DFT results

ZnBeMgTe₃ (space group Imm2) / HSE12s / calculated band gap 2.9 eV
GaAlInSc₂N₅ (space group Cm) / r2SCAN / calculated band gap 2.3 eV
Hf3ZrV4Ge4 (space group I4mm) / r2SCAN / calculated band gap 0.0 eV
Al₄HgIn₃Zn₄ (space group I4mm) / HSEsol+SOC / calculated band gap 0.0 eV
ZrTa5Pt2 (space group P-4m2), on the lattice of TiTa5Pt2 / LAK / calculated band gap 0.0 eV
SrTe (space group P63/mmc), +2.4% uniaxial strain along [11-20], other dimensions held / r2SCAN+D3(BJ) / calculated band gap 2.3 eV [measured: unstrained SrTe (Fm-3m): smallest direct gap = 3.6 eV (optical spectroscopy)]
AgAsSe (space group Pnma) / SOGGA / calculated band gap 0.0 eV
ZnNiLa (space group P4/nmm), cell parameters taken from LaNiAl / WC / calculated band gap 0.0 eV
SeOF₂ (selenium oxydifluoride) (space group P2₁/m), under an applied pressure of 2 GPa / rVV10 / calculated band gap 3.4 eV
MgZnO2 (space group P-6m2), +1.6% uniaxial strain along [1-100] / HSE06 / calculated band gap 2.9 eV [measured: MgZnO2 (alloy, P63mc): band gap = 4.5 eV (film)]
ZnGePAs (space group Cm) / PBEsol / calculated band gap 0.0 eV
InAgAu₂Co (space group P3m1) / HSE06 / calculated band gap 0.0 eV